C4H7N3O2 (P21/c): calculated and measured properties

Volume: calculated: r2SCAN+rVV10 8.3 Å³/atom | expt.: 8.75 Å³/atom (100 K, diffraction); 8.76 Å³/atom (90 K, diffraction)